Computed values

Compound  Symmetry  Case  experiment  Method  Result
rhombohedral Fe<sub>5</sub>Cu<sub>3</sub>  R-3m  -  -  PBEsol  energy of formation 0.17 eV/atom
trigonal TeAsBr  P3m1  in the unit cell of TeAsI  -  rev-vdW-DF2  hole mass (harmonic mean over directions) 0.916 m_e
TaNb2Mo8  C2/m  +2% biaxial strain in the (001) plane, other dimensions held  -  HISS+SOC  calculated band gap 0.00 eV
wolframite nickel tungstate  -  +4.5% axial strain along [010] at fixed cross-section  -  r2SCAN  net moment 0.33 μB/atom
Li2AgIn  F-43m  -  a = 6.572 Å (diffraction)  r2SCAN  lattice constant a 6.535 Å; density 5.631 g/cm³; mean distance to the nearest neighbour 2.830 Å
rhombohedral Be<sub>2</sub>Zn<sub>3</sub>Se<sub>3</sub>Te<sub>2</sub>  R3m  -  -  SevenNet-0 (machine-learned potential)  energy of formation -0.59 eV/atom
TaRu3  Pm-3m  -  -  r2SCAN+SOC  volume 14.5 Å³/atom
AgAu7CuSn2  Cm  -2.25% uniaxial strain along [100]  -  HSEsol  calculated band gap 0.00 eV